DFT results

When Ga (Cmce) is measured, a = 4.521, b = 7.662, c = 4.527 Å (293 K, on the paper's own axes). PBE predicts that gallium-I has a cell parameter a of 4.587 Å, a cell parameter along the b axis of 7.783 Å and a length of lattice vector c of 4.604 Å.
PBE+D3(BJ) predicts that N substituting for S (site 2 of 4) in SnPtS4 in P3m1 (25% N) has a cell parameter a of 3.474 Å, a length of lattice vector c of 9.720 Å, an average of the 3 shortest interatomic distances from the doping site of 2.158 Å and an atomic volume change ΔΩ/Ω_0 of -17.29 %.
PBEsol gives a Bi atom occupying a S lattice site in Mg6O4SeS in #164 (site fraction 1/4) a cell parameter a of 3.251 Å, a length of lattice vector c of 16.57 Å, an average of the 6 shortest interatomic distances from the doping site of 2.703 Å and an atomic volume change ΔΩ/Ω_0 of 3.077 %.
PBE gives an Au atom occupying a Mg lattice site in MgZnO2 in #115 (+2% (001) epitaxial strain, dopant fraction 1/8) a cell parameter a of 3.350 Å, a length of lattice vector c of 4.479 Å, an average of the 4 shortest interatomic distances from the doping site of 2.284 Å and an atomic volume change ΔΩ/Ω_0 of 1.652 %.
PBE predicts that TiSiC2 in #156 has a cell parameter a of 3.212 Å and a length of lattice vector c of 10.60 Å.
r²SCAN gives BaSrZr2O6 in #121 a cell parameter a of 5.850 Å and a length of lattice vector c of 8.408 Å.
PBE gives a Ba atom occupying a Rb lattice site (site 1 of 2) in Rb2Sn2O3 in #166 (site fraction 1/8) a cell parameter a of 6.189 Å, a length of lattice vector c of 15.06 Å, an average of the 6 shortest interatomic distances from the doping site of 2.941 Å and an atomic volume change ΔΩ/Ω_0 of -3.607 %.
PBEsol gives Al4As3Sb in #8 (+1.2% biaxial strain in the (10-10) plane, indexed on the ordered cell) a cell parameter a of 7.055 Å, a cell parameter along the b axis of 4.149 Å and a length of lattice vector c of 13.78 Å.
PBE gives Cd2Hg3Se2Te3 in #8 a cell parameter a of 15.20 Å, a cell parameter along the b axis of 4.588 Å and a length of lattice vector c of 11.20 Å.
PBEsol predicts that a freestanding sheet of MnP2GeSe6 has a cell parameter a of 6.413 Å and an out-of-plane distance between the outermost atoms of 3.406 Å.
PBE gives GaPSe4 in #82 a cell parameter a of 5.972 Å, a length of lattice vector c of 9.387 Å, a volumetric mass density of 4.132 g/cm³, a mean nearest-neighbor separation of 2.277 Å and a shortest interatomic distance of 2.240 Å.
PBE+D3(BJ) gives an As atom occupying a Te lattice site (site 2 of 2) in Ga2TeSe in #156 (site fraction 1/8) a cell parameter a of 3.933 Å, a length of lattice vector c of 15.88 Å, an average of the 3 shortest interatomic distances from the doping site of 2.445 Å and an atomic volume change ΔΩ/Ω_0 of -2.319 %.
PBEsol predicts that V substituting for Ti in BaTiO3 in Amm2 (1 in 6) has a cell parameter a of 3.966 Å, a cell parameter along the b axis of 5.652 Å, a length of lattice vector c of 5.660 Å, an average of the 6 shortest interatomic distances from the doping site of 1.964 Å and an atomic volume change ΔΩ/Ω_0 of -1.245 %.
PBEsol gives a Mn atom occupying a Cu lattice site in wurtzite copper(I) iodide in #186 (site fraction 1/18) a cell parameter a of 4.203 Å, a length of lattice vector c of 6.929 Å, an average of the 4 shortest interatomic distances from the doping site of 2.655 Å and an atomic volume change ΔΩ/Ω_0 of 0.899 %.
PBEsol gives a Se atom occupying a N lattice site (site 3 of 6) in GaAlN2 in #156 (site fraction 1/24) a cell parameter a of 3.183 Å, a length of lattice vector c of 15.50 Å, an average of the 4 shortest interatomic distances from the doping site of 2.311 Å and an atomic volume change ΔΩ/Ω_0 of 3.758 %.
r²SCAN gives MgS2 in #166 a cell parameter a of 3.943 Å, a length of lattice vector c of 13.72 Å, a volumetric mass density of 2.385 g/cm³, a mean nearest-neighbor separation of 2.257 Å and a shortest interatomic distance of 2.089 Å.
In the lab, BiSb (R-3m) shows a density of 8.392 g/cm³ (284.15 K, specific gravity of Bi-Sb alloy). PBE predicts that bismuth antimonide (BiSb) in #11 has a cell parameter a of 4.763 Å, a cell parameter along the b axis of 4.479 Å, a length of lattice vector c of 6.534 Å, a volumetric mass density of 7.906 g/cm³, a mean nearest-neighbor separation of 2.994 Å and a conventional unit-cell parameter β of 94.67 degrees.
rev-vdW-DF2 gives GeBiSbTe4 in #160 a cell parameter a of 4.317 Å, a length of lattice vector c of 82.90 Å, a volumetric mass density of 6.804 g/cm³, a mean nearest-neighbor separation of 3.016 Å and a mean interlayer distance of 13.82 Å.
PBE+D3(BJ) predicts that Bi substituting for S in TaMoS2Se2 in P-6m2 (1 in 8) has a cell parameter a of 3.263 Å, a length of lattice vector c of 12.85 Å, an average of the 3 shortest interatomic distances from the doping site of 3.022 Å and an atomic volume change ΔΩ/Ω_0 of 2.731 %.
PBE predicts that YLuTa2O8 in C2 has a cell parameter a of 7.004 Å, a cell parameter along the b axis of 11.02 Å and a length of lattice vector c of 5.083 Å.
PBEsol predicts that Sn4S5Se3 in Cm has a cell parameter a of 12.76 Å, a cell parameter along the b axis of 7.550 Å, a length of lattice vector c of 7.372 Å, a volumetric mass density of 4.955 g/cm³, a mean nearest-neighbor separation of 2.608 Å and a conventional unit-cell parameter β of 124.6 degrees.
r²SCAN predicts that a Ba atom occupying a Sr lattice site in strontium disilicide (SrSi2) in #213 (6.25% Ba substitution) has a cell parameter a of 6.556 Å, an average of the 8 shortest interatomic distances from the doping site of 3.335 Å and an atomic volume change ΔΩ/Ω_0 of 0.764 %.
PBE+D3(BJ) gives NbMoS4 in #187 a cell parameter a of 3.223 Å and a length of lattice vector c of 11.94 Å.
PBE gives MgHf2O5 in #63 a cell parameter a of 3.970 Å, a cell parameter along the b axis of 10.35 Å, a length of lattice vector c of 10.47 Å, a volumetric mass density of 7.125 g/cm³, a mean nearest-neighbor separation of 2.023 Å and a shortest interatomic distance of 1.979 Å.